According to HSE06, Cl substituting for S (site 4 of 6) in Cd2HgZn3S6 (Pm) (8.33% Cl) has a calculated maximum gap around the Fermi energy of 1.719 eV and a calculated E_gap (HOMO-LUMO) of 0.000 eV.
At the MACE-MPA-0 (machine-learned potential) level, Al8HfMn4Sc (P4/mmm) shows an E_f of -0.33 eV per atom.
Measurements on Mn5Ge3 (P63/mcm) find a band gap of 0 eV (metallic, no gap). According to HSE06, Mn5Ge3 (Im-3m) has a calculated Eg of 0.00 eV.
According to HSE06, the point defect Cu_i⁰ in K2S4SbY (P2/m) (32-atom host supercell, chemical potentials taken from the elemental phases) (remark: doubtful: it includes the strain energy of another functional's geometry) has an E_form of 1.24 eV.
According to PBEsol, the point defect Sb_i⁰ in Al6As5Sb (R3) (48-atom host supercell, chemical potentials taken from the elemental phases) has an E_form of 3.20 eV.
At the MS1 level, the (11-20) surface of RbCeSe2 (R-3m) (4.3 Å film) shows a CBM depth below vacuum of 2.66 eV.
According to PBEsol, the (10-10) surface plane of CuNiSb2 (P-3m1) (14.0 Å thick) has a DOS near EF (about ±0.2 eV) of 0.400 states/eV per atom.
According to r²SCAN+SOC, the point defect In_Ga⁰ in GaIn3La3 (P-1) (28-atom host supercell, chemical potentials taken from the elemental phases) (remark: doubtful: it includes the strain energy of another functional's geometry) has an E_form of 0.13 eV.